First-principles data

formula & space group & case & theory & remark & result & measured \\
\hline
trigonal GaGeO3 & P-31m, trigonal & - & r2SCANh & - & computed least direct gap 4.03 eV; computed band gap with spin-orbit coupling 3.92 eV; density 5.13 g/cm³; energy above competing phases 45 meV/atom & - \\
triclinic Na2Ni3O5 & P-1, triclinic & - & r2SCAN+U & - & computed least direct gap 0.79 eV & - \\
monoclinic ordered AgIn0.5Ga0.5O2 & C2/m, monoclinic & - & r2SCANh & - & computed least direct gap 2.08 eV; computed band gap with spin-orbit coupling 1.62 eV; density 7.28 g/cm³; energy above competing phases 29 meV/atom & - \\
orthorhombic Ba2ZnS3 & Cmc21, orthorhombic & spin-unpolarized & r²SCAN & - & computed least direct gap 2.44 eV & Ba2ZnS3 (Pnma): band gap 3.18 eV (powder, optical absorption spectrum) \\
monoclinic BaTe4O9 & C2/c, monoclinic & - & r²SCAN & - & computed least direct gap 3.64 eV & - \\
orthorhombic Sr2Ge & - & - & HSE & - & computed least direct gap 0.81 eV & - \\
orthorhombic Ba2MnTe3 & Pnma, orthorhombic & - & HSE & - & computed least direct gap 2.06 eV & - \\
orthorhombic Mg2HgSe3 & Cmc21, orthorhombic & - & HSEsol & - & computed least direct gap 2.28 eV; computed band gap with spin-orbit coupling 2.16 eV; density 5.05 g/cm³; energy above competing phases 25 meV/atom & - \\
orthorhombic CaYO(BO3) & Pnma, orthorhombic & - & HSE & - & computed least direct gap 6.06 eV; computed band gap with spin-orbit coupling 6.06 eV & - \\
CuPt-ordered GaAlAs2 & R3m & - & HSE & - & computed least direct gap 1.78 eV & - \\
Cu2MgSiTe4 & I-42m & - & HSE & - & computed least direct gap 1.65 eV; computed band gap with spin-orbit coupling 1.35 eV & - \\
tetragonal KGaTe2 & I-42d, tetragonal & - & r2SCANh & - & computed least direct gap 2.33 eV; computed band gap with spin-orbit coupling 2.20 eV; density 4.17 g/cm³; energy above competing phases 37 meV/atom & - \\
CaCd3Se4 & P-43m & - & r2SCAN+rVV10 & - & computed least direct gap 1.62 eV & - \\
monoclinic Nd2HgO4 & C2/m, monoclinic & - & HSE & 4f levels left out & computed least direct gap 3.86 eV & - \\
Sm3CuSiS7 & P63 & - & HSE & 4f levels left out & computed least direct gap 2.76 eV & - \\
rhombohedral Th3N4 & R-3m, rhombohedral & - & HSE06+D3 & - & computed least direct gap 2.80 eV; computed band gap with spin-orbit coupling 2.18 eV; density 10.97 g/cm³; energy above competing phases -270 meV/atom & band gap 1.7 eV, density 10.55 g/cm³ (hexagonal, X-ray) \\
In2Se2S & I41md & - & HSE & - & computed least direct gap 2.33 eV; computed band gap with spin-orbit coupling 2.26 eV; density 4.05 g/cm³; energy above competing phases 27 meV/atom & - \\
TlCuPSe3 & P21/c & - & HSE & - & computed least direct gap 2.34 eV & - \\
orthorhombic Sr2PrInTe5 & Cmc21, orthorhombic & - & HSE & 4f levels left out & computed least direct gap 1.54 eV & - \\
As2Se3 & P21/c & - & HSE06+D3 & - & computed least direct gap 1.92 eV; density 5.42 g/cm³; energy above competing phases -35 meV/atom & density 4.85 g/cm³ (monoclinic, single crystal, 293 K); As2Se3 (phase not stated): smallest direct gap 2.2 eV (single crystal, optical absorption and photoconduction) \\
HgCd2Se3 & Fdd2 & - & r2SCANh & - & computed least direct gap 0.94 eV; computed band gap with spin-orbit coupling 0.82 eV; density 6.35 g/cm³; energy above competing phases 4 meV/atom & - \\
Mg3Fe4V6O24 & P-1 & - & r2SCANh & - & computed least direct gap 3.27 eV; density 3.59 g/cm³; energy above competing phases 3 meV/atom & - \\
tetragonal CuHg2AlS4 & I-4, tetragonal & - & HSE & - & computed least direct gap 1.34 eV & - \\
CaGa2P2 & P63/mmc & - & HSE & - & computed least direct gap 1.54 eV; computed band gap with spin-orbit coupling 0.81 eV & - \\